Calculated properties

crystal; symmetry; system; method; remark; result; measured
Mo3N; R-3c; on the lattice of Ti3N; r²SCAN+SOC; -; density of states within about 0.2 eV of the Fermi level 0.699 states/eV per atom; -
Cd₂Ti₃; R-3m, no. 166; -; PBEsol; -; volume 18 Å³/atom; -
KNbO₃ (potassium metaniobate); R-3, no. 148; -; PBEsol; -; volume 15 Å³/atom; KNbO3 (P4mm): volume 12.98 Å³/atom (diffraction)
Al₄Co; I4/mmm, no. 139; +1.12% shear strain between [110] and [001]; PET-OMat-S (machine-learned potential); -; "energy relative to the unstrained cell 0.081 meV/atom; shear stress 0.184 GPa"; -
CaGe₄O₉; C2, no. 5; +0.5% biaxial strain in the (010) plane; r²SCAN+D3(BJ)-ATM; -; "mean electronic relative permittivity 3.278; long-wavelength refractive index (mean over directions) 1.810"; -
AlTa₂; P6₃/mmc, no. 194; -; PBEsol; -; lowest optical phonon at the zone centre (negative if imaginary) 24.52 cm⁻¹; -
Y3Ru2In; P4/mmm; -1% biaxial strain in the (110) plane; HSE06; without LO-TO splitting; highest zone-center phonon 224 cm-1; -
Al₃FeMn₂; P4/mmm, no. 123; -; LDA; -; magnetic moment 0.7 μB/atom; -
4H-carborundum; -; -1% biaxial strain in the (11-20) plane; r²SCAN; -; "lattice constant a 3.056 Å; lattice constant c 9.973 Å; density 3.280 g/cm³; mean distance to the nearest neighbour 1.870 Å; shortest distance from Si to its first shell of neighbours 1.869 Å; longest distance from Si to its first shell of neighbours 1.879 Å"; unstrained SiC (4H, P63mc): a = 3.081, c = 10.085 Å, density 3.21 g/cm³
SbN₉; R-3, no. 148; at 6 GPa; GW (G₀W₀@PBEsol); -; computed band gap 3.6 eV; -
Ti₃N₄ (trititanium tetranitride); R-3m, no. 166; on the lattice of Zr3N4; PBEsol; -; lowest optical phonon at the zone centre (negative if imaginary) -327.0 cm⁻¹; -
WZnAl2; I-4m2; +2% biaxial strain in the (001) plane; r²SCAN; without LO-TO splitting; highest zone-center phonon 336 cm-1; -
Al₂ZrSr₂BaO₉; P-3m1, no. 164; +1% biaxial strain in the (0001) plane, other dimensions held; r²SCAN; -; "mean distance to the nearest neighbour 2.105 Å; shortest distance from Zr to its first shell of neighbours 2.085 Å; longest distance from Zr to its first shell of neighbours 2.085 Å"; -
stannite-type InZn₂CuS₄; -; -; PET-OMAD-S (machine-learned potential); -; formation energy -0.7 eV/atom; -
TiAg₂CdS₄; I-4, no. 82; -; PBEsol; -; bulk modulus 66 GPa; -
CdZnS2; R3m; -2.4% uniaxial strain along [0001], other dimensions held; r²SCAN; -; "energy relative to the unstrained cell 5.477 meV/atom; uniaxial stress, positive in tension -3.072 GPa"; -
Ag₂LaGeSi; I4mm, no. 107; +2.4% biaxial strain in the (001) plane; HSE06; -; computed band gap 0.0 eV; -
Ba3Sc2O7; I4/mmm; -; optPBE-vdW; -; volume 16 Å³/atom; -
RhLa₂; R-3m, no. 166; -; PET-MAD-S 1.6 (machine-learned potential); -; volume 31 Å³/atom; -
Ni₃Ge; P6₃/mmc, no. 194; -2.4% uniaxial strain along [1-100]; r²SCAN; -; mean transverse strain 0.772 %; -
Pb2LaNbO6; I4/m; -; r²SCAN; -; electron effective mass 0.35 m_e; -
SnAgBaNaTe₃S; P1, no. 1; -; PBEsol; doubtful; electron effective mass 0.68 m_e; -
Ir₆Y₂B; Fm-3m, no. 225; -; r²SCAN+rVV10; -; density of states within about 0.2 eV of the Fermi level 0.422 states/eV per atom; -
Zn₂MgS₂Te; P3m1, no. 156; -; GW (G₀W₀@HSE06); -; computed smallest direct gap 2.011 eV; -
NbCs₂OF₅; I4mm, no. 107; -; r²SCAN; -; formation energy -3.3 eV/atom; -
CuRh₅; P4/mmm, no. 123; -; r²SCAN+SOC; -; formation energy 0.0 eV/atom; -
Li₂AgNa₃Sb₂; P3m1, no. 156; -; PET-OMat-S (machine-learned potential); -; "shear modulus (Hill average) 9.34 GPa; Young's modulus (Hill average) 24.93 GPa; highest zone-centre vibration of the computed cell 326.2 cm⁻¹; Poisson's ratio (Hill average) 0.335; longitudinal speed of sound in a polycrystal 3.191 km/s; transverse speed of sound in a polycrystal 1.588 km/s"; -
GaIn₃As₄; P-4m2, no. 115; +1.5% biaxial strain in the (110) plane; BEEF-vdW; -; lowest optical phonon at the zone centre (negative if imaginary) 42.42 cm⁻¹; -
MoLa₆O₁₂; R-3, no. 148; at 4 GPa; LAK; -; computed smallest direct gap 2.827 eV; -
Sr3SnS4; Pmm2; at 6 GPa; BEEF-vdW; -; computed smallest direct gap 0.744 eV; -
W₂TiCN₂; Amm2, no. 38; -; PET-OMAD-S (machine-learned potential); -; bulk modulus 320 GPa; -
Sn₂Ir₂Sm; I4/mmm, no. 139; -; TM; -; "density of states within about 0.2 eV of the Fermi level 1.553 states/eV per atom; spin polarisation near the Fermi level 75.42 %; largest spin moment on one atom 5.368 μB"; -